Calculated properties

Formula; Symmetry; System; Functional; Remark; Maximum zone-center phonon frequency (no LO-TO splitting) [cm^-1]; expt.
In2 O6 Sn1 Sr1; R3, No. 146; -; SevenNet-l3i5 (machine-learned potential); without LO-TO splitting; 592; -
Ag2SnGeTe4; Fmm2; -; PBEsol; without LO-TO splitting; 216; -
Cs1 Lu1 S2; R-3m, No. 166; -; PBEsol; without LO-TO splitting; 279; -
Co3 Cu1 Ti2; R-3m, No. 166; -; SevenNet-l3i5 (machine-learned potential); without LO-TO splitting; 366; -
KRbIn2As2O; Cm; +1.5% shear strain between [010] and [100]; HSE06; without LO-TO splitting; 591; -
NiAs-type BaO; P63/mmc; started as P63/mmc; PET-OMAD-S (machine-learned potential); without LO-TO splitting; 416; BaO (Fm-3m): highest zone-centre phonon 146 cm⁻¹ (infrared TO mode)
B19 TiPd; -; under biaxial strain of -1.2% in the (100) plane; LDA; without LO-TO splitting; 257; -
Ag3 Pt1; Pm-3m, No. 221; under 2 GPa pressure; PBEsol; without LO-TO splitting; 195; -
Cd1 In4 P4 Se1; R3m, No. 160; -; PET-OMat-S (machine-learned potential); without LO-TO splitting; 313; -
half-Heusler YNiBi; -; under 2 GPa pressure; PBEsol; without LO-TO splitting; 193; -
Cu1 Li1; Pm-3m, No. 221; -; HSE06; without LO-TO splitting; 362; -
Ga5PAs3Sb; Imm2; -; GFN1-xTB (tight binding); without LO-TO splitting; 305; -
half-Heusler NbIrGe; -; -; optB88-vdW; without LO-TO splitting; 214; -
Nb2PtS4Se2; P3m1; -; rVV10; without LO-TO splitting; 358; -
As1 Li2 O4 Tl1; I-42m, No. 121; -; r2SCAN+D4; without LO-TO splitting; 786; -
Ag1 As2 Ga3 Se2; P-4m2, No. 115; under biaxial strain of +1.2% in the (110) plane; PBEsol; without LO-TO splitting; 267; -
Sc2 Te4 Ti1; Cmmm, No. 65; -; r2SCAN; without LO-TO splitting; 229; -
La2CuPS5; Ima2; -; r2SCAN; without LO-TO splitting; 477; -
Br4 Cr1 Rb2; I4/mmm, No. 139; -; r2SCAN; without LO-TO splitting; 216; -
Cu3AsS4; P-43m; +3% biaxial strain in the (111) plane, other dimensions held; r2SCAN; without LO-TO splitting; 299; -
Ba2ScLiO4; P4/mmm; -; PBEsol; without LO-TO splitting; 805; -
Al2 In1 N4 Sc1; C2/m, No. 12; under 4 GPa pressure; PBEsol; without LO-TO splitting; 667; -
Ca1 Ir2 Zr1; P4/mmm, No. 123; (001) plane strained biaxially by -4.5%, remaining dimensions unchanged; r2SCAN; without LO-TO splitting; 285; -
Cu1 Ga1 Se1 Te1; I2_12_12_1, No. 24; -; PET-OMat-S+D3(BJ) (machine-learned potential); without LO-TO splitting; 223; -